First-principles data

1. thortveitite-type In2O7Si2: DFT-PBEsol electron band mass 0.35 mₑ
2. Pb2ZrSnO6 in Pmm2: DFT-PBEsol electron band mass 0.34 mₑ
3. R-Nb2O5 in C2/m, +1% uniaxial strain along [100]: DFT-PBEsol electron band mass 0.58 mₑ; vs experimental value: Nb2O5 (α): electron mass = 4 m_e (oxygen-deficient, n-type, Seebeck effect)
4. Li2NbO6Sb in #148, -1% uniaxial strain along [11-20]: DFT-r2SCAN (remark: doubtful) electron band mass 0.73 mₑ
5. CsSrCl3 (cesium strontium chloride) in #8, -0.75% uniaxial strain along [100]: DFT-PBEsol electron band mass 0.41 mₑ
6. LaMoO6TlZn in #216: AM05 electron band mass 1.22 mₑ
7. Ba2ZrSnO6 in P4/mmm, +2.4% biaxial strain in the (001) plane: DFT (LDA) electron band mass 0.32 mₑ
8. Cu3AgCl4 in P-43m: DFT (LDA) electron band mass 0.24 mₑ
9. spinel CdS4Y2, +3% biaxial strain in the (001) plane: DFT (LDA) electron band mass 0.21 mₑ
10. ordered Cd0.25Zn0.75Te in #8, -2.25% biaxial strain in the (001) plane: RPBE electron band mass 0.08 mₑ
11. WMo3S3Se5 in P3m1, +2.4% biaxial strain in the (0001) plane, other dimensions held: rev-vdW-DF2 (remark: doubtful: the gap is so narrow that the bands may be inverted) electron band mass 0.80 mₑ
12. Ba2InSbSe5 in #36, +3% biaxial strain in the (001) plane: DFT (LDA) electron band mass 0.18 mₑ
13. GeMg4O8Si in #156: DFT-PBEsol electron band mass 0.41 mₑ
14. SrTiO3 in Imma, -1.6% biaxial strain in the (001) plane: DFT (LDA) electron band mass 0.56 mₑ; vs experimental value: SrTiO3 (Pm-3m): electron mass = 1.8 mₑ (roughly, a density-of-states mass, at light doping, below 9 K, from the electronic specific heat, on Nb-doped single crystals)
15. Li3PS4 in #121, -1% uniaxial strain along [110]: DFT-PBEsol (remark: doubtful) electron band mass 1.11 mₑ
16. TlCl in Cmcm: DFT-PBEsol (remark: doubtful) electron band mass 0.28 mₑ; vs experimental value: TlCl (Pm-3m): electron mass = 0.56 m_e (polaron mass, low temperature, cyclotron resonance)
17. Sc2Se3 in Pnma, +1% biaxial strain in the (100) plane: revTPSS electron band mass 0.73 mₑ
18. Sr2HfTiO6 (strontium hafnium titanium oxide) in #38, -1.6% biaxial strain in the (001) plane: DFT-PBE (remark: doubtful) electron band mass 2.29 mₑ
19. InGaAl3As5 (indium gallium aluminum arsenide) in #44: DFT-PBEsol electron band mass 0.07 mₑ
20. SiSn in F-43m, -1% uniaxial strain along [111]: DFT-PBE (remark: doubtful: the gap is so narrow that the bands may be inverted) electron band mass 0.13 mₑ
21. Pb2HfSnO6 (lead hafnium tin oxide) in #123: DFT-r2SCAN electron band mass 0.30 mₑ
22. N4PbSi2 in #122: mBJ electron band mass 0.30 mₑ
23. ordered Hf0.5Zr0.5O2 in #59, +0.5% uniaxial strain along [100]: AM05 electron band mass 0.85 mₑ
24. LaYAl2O6 in I-42m: DFT-PBEsol electron band mass 0.63 mₑ